First-principles data

Calculations on tetragonal YNi₂B₂C (space group I4/mmm, #139) (biaxial ε_∥ = +1.2%, (100) plane) with DFT (r2SCAN) yield a cell length c of 10.54 Å, a calculated density of 6.111 g/cc, an average distance from each atom to its closest neighbor of 1.857 Å, a minimum first-shell distance around Y of 2.488 Å, a longest center-to-vertex distance in the Y coordination polyhedron of 2.488 Å and an out-of-plane strain ε_⊥ for the (100) orientation of -1.220 %. In experiments on unstrained YNi2B2C (body-centred tetragonal, I4/mmm), c = 10.53 Å (single crystal).
With DFT (r2SCAN), we obtain for trigonal CsTlHfF₆ (space group P312, #149) (remark: doubtful: two programs disagree under PBEsol) a cell length c of 5.591 Å.
With DFT (r2SCAN), we obtain for rhombohedral K₂RbBiF₆ (space group R3, #146) (biaxial ε_∥ = +3%, (112̄0) plane) a cell length c of 16.68 Å, a calculated density of 3.807 g/cc, an average distance from each atom to its closest neighbor of 2.388 Å, a minimum first-shell distance around K of 2.617 Å, a longest center-to-vertex distance in the K coordination polyhedron of 2.756 Å and an out-of-plane strain ε_⊥ for the (112̄0) orientation of -3.091 %.
With DFT (PBEsol), we obtain for corundum V₂O₃ (space group R3̄c, #167) (biaxial ε_∥ = -1%, (101̄0) plane) a cell length c of 14.09 Å, a calculated density of 5.367 g/cc, an average distance from each atom to its closest neighbor of 1.936 Å, a minimum first-shell distance around O of 1.936 Å, a longest center-to-vertex distance in the O coordination polyhedron of 2.009 Å and an out-of-plane strain ε_⊥ for the (101̄0) orientation of 1.077 %. In the lab, unstrained V2O3 (corundum, R-3c) shows c = 14.002 Å (298 K) and a density of 4.87 g/cm³ (given as specific gravity).
Calculations on rhombohedral ordered Mg₀.₂₅Hg₀.₇₅Te (space group R3m, #160) with DFT (r2SCAN) (remark: doubtful: two programs disagree under PBEsol) yield a cell length c of 45.18 Å.
With hybrid DFT (HSE06), we obtain for rhombohedral Na₃TeO₃F₃ (space group R3, #146) (P = 6 GPa) (remark: doubtful: two programs disagree under PBEsol) a cell length c of 13.81 Å, a minimum first-shell distance around F of 2.002 Å and a longest center-to-vertex distance in the F coordination polyhedron of 2.002 Å.
With r²SCAN+D3(BJ), we obtain for rhombohedral BSe (space group R3̄m, #166) (biaxial ε_∥ = -2%, (0001) plane) (remark: doubtful: two programs disagree under rev-vdW-DF2) a cell length c of 21.33 Å and an out-of-plane strain ε_⊥ for the (0001) orientation of 0.789 %.
Calculations on Cd3Hg2SeTe4 (space group R3m) (-0.8% biaxial strain in the (10-10) plane) with DFT (r2SCAN) yield a cell length c of 55.59 Å, a calculated density of 6.528 g/cc, an average distance from each atom to its closest neighbor of 2.782 Å, a minimum first-shell distance around Cd of 2.730 Å, a longest center-to-vertex distance in the Cd coordination polyhedron of 2.839 Å and an out-of-plane strain ε_⊥ for the (101̄0) orientation of 0.818 %.
With DFT (r2SCAN), we obtain for tetragonal LaPdGe₂Si (space group I4mm, #107) (biaxial ε_∥ = -1%, (100) plane) a cell length c of 9.654 Å, a calculated density of 7.162 g/cc, an average distance from each atom to its closest neighbor of 2.596 Å, a minimum first-shell distance around Ge of 2.499 Å, a longest center-to-vertex distance in the Ge coordination polyhedron of 2.613 Å and an out-of-plane strain ε_⊥ for the (100) orientation of 1.226 %.
With DFT (r2SCAN), we obtain for tetragonal TiPd₂ (space group I4/mmm, #139) (+1% uniaxial deformation along [100]) a cell length c of 8.733 Å, a calculated density of 9.523 g/cc, an average distance from each atom to its closest neighbor of 2.661 Å, a minimum first-shell distance around Pd of 2.661 Å, a longest center-to-vertex distance in the Pd coordination polyhedron of 3.279 Å and a strain averaged over the two transverse directions of -0.728 %. In the lab, unstrained TiPd2 (MoSi2 type, I4/mmm) shows a = 3.24, c = 8.48 Å.
With DFT (r2SCAN), we obtain for orthorhombic AuCu (space group Pmmn, #59) (remark: doubtful: two programs disagree under PBEsol) a cell length c of 6.054 Å.
With DFT (r2SCAN), we obtain for scheelite-type YVO4 (space group I41/a) (-2% biaxial strain in the (100) plane) a cell length c of 10.98 Å, a calculated density of 4.882 g/cc, an average distance from each atom to its closest neighbor of 1.821 Å, a minimum first-shell distance around V of 1.712 Å, a longest center-to-vertex distance in the V coordination polyhedron of 1.726 Å and an out-of-plane strain ε_⊥ for the (100) orientation of 1.986 %. Measurements on unstrained YVO4 (I41/a) find a = 5.032, c = 11.233 Å (powder, synchrotron X-ray diffraction). Measurements on unstrained YVO4 (I41/amd) find a density of 4.22 g/cm³ (298 K).